[DFT-PBEsol] IrPtCuAl₃ (Pmmm): volume = 16.1 Å³/atom
[DFT-PBE] wurtzite ZnSe (P63mc), +0.75% biaxial strain in the (0001) plane: computed smallest direct gap = 1.234 eV; vs expt.: unstrained ZnSe (P63mc): band gap 2.87 eV (single crystal, 15 K, optical transmission)
[GFN1-xTB (tight binding)] SnSi₂ (I4̄m2), -2.25% biaxial strain in the (001) plane, other dimensions held: energy relative to the unstrained cell = 13.61 meV/atom, mean in-plane stress, positive in tension = -4.057 GPa
[DFT-PBE] MoP₂ (C2/m): shortest distance from P to its first shell of neighbours = 2.214 Å, longest distance from P to its first shell of neighbours = 2.770 Å
[DFT (LDA)] Zn4HgTe5 (Imm2), on the lattice of Cd4HgTe5 (remark: doubtful: the gap is so narrow that the bands may be crossed or inverted): computed smallest direct gap = 0.141 eV
[SevenNet-l3i5 (machine-learned potential)] ThTi₂O₆ (C2/m), +3% uniaxial strain along [001], other dimensions held: lowest optical phonon at the zone centre (negative if imaginary) = 96.30 cm⁻¹
[GLLB-SC] 2H-AlP, on the lattice of GaP: computed smallest direct gap = 3.909 eV; vs expt.: unstrained AlP (zincblende, F-43m): smallest direct gap 3.58 eV (300 K)
[WC] GeS, two-dimensional (2D) nanosheet (remark: doubtful): mean electron effective mass = 0.29 m_e
[DFT (r2SCAN)] ordered Ge₀.₇₅Si₁.₂₅C (Pm), -1.6% biaxial strain in the (100) plane: lattice constant a = 4.936 Å, lattice constant b = 2.953 Å, lattice constant c = 11.00 Å, density = 4.213 g/cm³, mean distance to the nearest neighbour = 1.920 Å, shortest distance from Si to its first shell of neighbours = 1.829 Å
[DFT-PBEsol] VRuSi (F4̄3m): density = 6.600 g/cm³, mean distance to the nearest neighbour = 2.450 Å, lattice constant a = 5.659 Å, mean distance from the Ru site to its 8 nearest neighbours = 2.450 Å
[HSE06@PBE] Al3AsSb2 (P-4m2), +2.25% uniaxial strain along [001], other dimensions held: computed smallest direct gap = 1.310 eV
[DFT (LDA)] MoNiP (P6̄2m): density of states within about 0.2 eV of the Fermi level = 0.747 states/eV per atom
[DFT-PBEsol] zinc-blende InSb (F-43m): Vickers hardness (empirical estimate) = 3.156 GPa, longitudinal speed of sound in a polycrystal = 3.543 km/s, transverse speed of sound in a polycrystal = 1.909 km/s, elastic Debye temperature = 195.4 K; vs expt.: Knoop hardness 223 kgf/mm², or 2.19 GPa (zincblende, 300 K), longitudinal speed of sound 3.59 km/s (293 K), transverse speed of sound 1.91 km/s (293 K), Debye temperature 200 K (calorimetric, limit at 0 K)
[DFT-PBE] Ga₂Al₂As₃Bi (Pm): volume = 25.9 Å³/atom
[DFT-PBE] Ca₂SnO₄ (Pbam), -0.5% uniaxial strain along [001]: energy relative to the unstrained cell = 0.218 meV/atom, uniaxial stress, positive in tension = -0.984 GPa
[DFT-PBEsol] TiWCo₄ (F4̄3m): volume = 11.6 Å³/atom
[HSE06@PBE] OsPSb (Pmn21): computed smallest direct gap = 1.543 eV
[revPBE] TiW₂ (Cmmm), +1.5% biaxial strain in the (001) plane, other dimensions held: computed band gap = 0.00 eV
[DFT-PBE] AuCuSn₂ (P3̄m1), +1.5% uniaxial strain along [1-100]: volume = 21.5 Å³/atom
[hybrid DFT (HSE06)] ilmenite-type ZnGeO3 (R-3), at 4.5 GPa: computed smallest direct gap = 4.658 eV
[DFT (r2SCAN)] SnGeSi₂O₈ (P3), at 4 GPa: change in volume = -8.688 %
[DFT (LDA)] rocksalt ScSb (Fm3̄m): volume = 23.6 Å³/atom; vs expt.: volume 25.14 Å³/atom (diffraction)
[optB88-vdW+U] PbZnI₄ (P3m1): hole mass (harmonic mean over directions) = 0.711 m_e
[PET-OMAD-S (machine-learned potential)] ScCdInC2 (P-4m2) (remark: without LO-TO splitting): highest zone-center phonon frequency = 476 cm-1
[PBE+D3(BJ)] InGaSSe (P3m1): formation energy = -0.57 eV/atom
[PET-OMat-S (machine-learned potential)] MgHg4S5 (I-4m2): formation energy = -0.38 eV/atom
[PW91] ordered Ge₀.₅Si₀.₅O₂ (I4̄): mean electron effective mass = 0.58 m_e
[WC] Nb2CN (P-3m1), P-3m1 order with 8% unlike pairs (remark: doubtful: it includes the strain energy of another functional's geometry): formation energy = -0.94 eV/atom
[DFT (LDA)] ordered Sc₀.₈In₀.₂N (C2/m): hole mass (harmonic mean over directions) = 0.521 m_e
[PBE+D4] GaBP₂ (R3m), +2% biaxial strain in the (0001) plane: computed smallest direct gap = 1.069 eV
[GW (G0W0 from PBEsol)] ordered In₀.₂₅Al₀.₇₅P (Pm), at 1.5 GPa: computed band gap = 2.23 eV
[r2SCANh] ZnSnO3 (Pnma): computed band gap = 2.53 eV; vs expt.: ZnSnO3 (phase not stated): band gap 3.5 eV (1e+20 carriers per cm³)